Calculated properties

compound; symmetry; system; experimental value; theory; remark; result
BaCuMnSe3; Cmcm; (110) surface, 7.6 Å film; -; r²SCAN+rVV10; doubtful: it includes the strain energy of another functional's geometry; E_surf 0.5 J m⁻²
Mn7FeB8; Cm; -; -; DFT-r2SCAN; doubtful: it includes the strain energy of another functional's geometry; formation energy from the elements -0.4 eV/atom
TaNbSi2P2; P4mm, tetragonal; neutral vacancy on the P sublattice (next to 1 Nb, 4 P and 4 Ta), 24-atom cell, from the pure elements; -; DFT-HSE06; doubtful: it includes the strain energy of another functional's geometry; E_form 2.7 eV
ordered Ge0.4Si0.6; I4_1, tetragonal; substitutional Ga impurity at the Si site (next to 1 Ge and 3 Si), 1 in 24; -; DFT-r2SCAN; doubtful; substitutional energy 0.5 eV
Hf2CrSi2; P4/mbm, tetragonal; -; -; PBEsol+DMFT; -; "largest screened d-shell local moment in the paramagnetic phase 0.750 μ_B; largest unscreened (instantaneous) d-shell local moment 2.140 μ_B"
GeSH2; Cm; neutral H vacancy (site 1 of 2), 36-atom cell; -; DFT-HSE06; doubtful; calculated width of the largest electronic gap close to E_F 1.075 eV
YSc4Pd5; P4/mmm; Au substituting for Pd (site 2 of 3), 1 in 20; -; PET-OMat-S (machine-learned potential); -; substitutional energy 0.1 eV
In2TeSe; P-3m1; -; -; evGW0@r²SCAN; -; calculated smallest direct gap 1.105 eV
BaIrGa2; R-3m, rhombohedral; (11-20) face, 6.4 Å film; -; DFT-r2SCAN; -; "mean NN distance 2.709 Å; distance between the top and bottom atomic planes of the slab 4.973 Å; smallest interatomic separation 2.435 Å"
Ag2MnCr2S6; C2/m, monoclinic; -; -; HISS; -; magnetic moment 0.8 μ_B/atom
CaCrF5; C2/c; Lu substituting for Ca, 1 in 4; -; OFR2; doubtful: it includes the strain energy of another functional's geometry; substitutional energy -0.2 eV
UOSe; P4/nmm, tetragonal; neutral vacancy on the U sublattice, 24-atom cell; -; DFT-HSE06; -; "total spin magnetic moment of the cell 10.08 μ_B; highest spin magnetic moment among all atomic sites 1.573 μ_B"
Ta2Pd9Ni; P4/mmm, tetragonal; neutral Ta antisite on the Ni site, 48-atom cell, from the pure elements; -; r²SCAN+rVV10; doubtful: it includes the strain energy of another functional's geometry; E_form -0.8 eV
IrCuS3; C2/m; -; -; optPBE-vdW; doubtful: it includes the strain energy of another functional's geometry; formation energy from the elements -0.4 eV/atom
Ca2PdAu; -; (010) film, about 9 Å thick (on the ordered crystal's own axes), with Cu for the outermost Au; -; HISS+SOC; doubtful; N(E) within ~0.2 eV of E_F 0.373 states/eV per atom
Cu2GaAlO4; Pmma; neutral O vacancy (next to 1 Al, 1 Cu and 2 Ga), 32-atom cell; undoped CuAl0.5Ga0.5O2 (alloy, R-3m): band gap = 2.84 eV (optical absorption); DFT-PBEsol; -; "calculated width of the largest electronic gap close to E_F 1.726 eV; calculated HOMO-LUMO energy gap ΔE_HL 1.726 eV"
SrIrGaO6; P312, trigonal; -; -; DFT-PBEsol; -; formation energy from the elements -1.5 eV/atom
Cd3Zn3Te3SSe2; Cm; -; -; DFT-PBEsol; -; bulk modulus 51 GPa
SrZn2P2; P-3m1, trigonal; (11-20) face, 4.0 Å film; -; DFT-HSE06; -; "mean NN distance 2.481 Å; distance between the top and bottom atomic planes of the slab 2.118 Å; smallest interatomic separation 2.348 Å"
K2LiAlH6; Fm-3m, cubic; substitutional Na impurity at the K site, 1 in 8; -; DFT-HSE06; -; "calculated width of the largest electronic gap close to E_F 3.519 eV; calculated HOMO-LUMO energy gap ΔE_HL 3.519 eV"
FeCo5; -; (010)-oriented slab, about 10 Å thick; -; DFT-PBEsol; -; work function φ 4.7 eV
ZrNbCAs; P-3m1, trigonal; (11-20) face, 5.0 Å film; -; HSE12s; doubtful: it includes the strain energy of another functional's geometry; E_surf 2.4 J m⁻²
Ta2WMoS8; P3m1, trigonal; substitutional Sb impurity at the Ta site (site 1 of 2), 1 in 6; -; r²SCAN+rVV10; -; N(E) within ~0.4 eV of E_F 0.289 states/eV per atom
In6AlAs5Sb2; P1, triclinic; neutral In antisite on the Sb site (next to 1 Al and 3 In), 28-atom cell, from the pure elements; -; DFT-r2SCAN; -; E_form 1.8 eV
Zr2V2CuAg3Ga8; Fmm2; -; -; MACE-MPA-0 (machine-learned potential); -; cell volume per atom 17 Å³ per atom
InBi; I4/m, tetragonal; (110) face, 8.5 Å film; -; DFT-r2SCAN; -; E_surf 0.4 J m⁻²
RuAs3; P-1, triclinic; -; -; DFT-PBEsol; -; calculated energy band gap 0.5 eV
MnPd4Cu4; I4/mmm, tetragonal; -; -; DFT-HSE06; doubtful: it includes the strain energy of another functional's geometry; formation energy from the elements -0.3 eV/atom
LuSF; R-3m, rhombohedral; (11-20) face, 5.8 Å film; -; DFT-HSE06; -; "mean NN distance 2.376 Å; distance between the top and bottom atomic planes of the slab 4.199 Å; smallest interatomic separation 2.148 Å"
ordered In0.5Ga0.5S; C2/c, monoclinic; (010) face, 11.9 Å film; -; WC; -; E_surf 0.2 J m⁻²
ScAgP2Se6; P-31c, trigonal; 2D sheet, 3 layers; -; rVV10; -; VBM depth below vacuum 5.7 eV
AuSb2F12; P-1; -; -; HSE06+D3(BJ); doubtful: a missing or small moment may come from starting with too little spin, or none; N(E) within ~0.4 eV of E_F 0.168 states/eV per atom